DFT results

Q: What does LDA give for the lithium barium bismuth antimonide Li2Ba2BiSb (space group Imma)?
A: The computed VBM–CBM gap is 0.4 eV.

Task: estimate the MACE-MPA-0 (machine-learned potential) result for intermetallic Rh5Cu4 (space group I4/mmm).
Answer: lowest zone-center optical phonon frequency (negative if imaginary) 110.5 cm-1

Task: estimate the HSE06+BSE result for C10H24P2O4 (space group C2/m) (at 2 GPa).
Answer: E_B of the lowest-lying direct exciton 2.716 eV

Experiment gives CdGeP2 (I-42d) a volume of 22.15 Å³/atom (diffraction).
Q: What does PET-MAD-S 1.6 (machine-learned potential) give for chalcopyrite CdGeP2?
A: The atomic volume is 23 A^3/atom.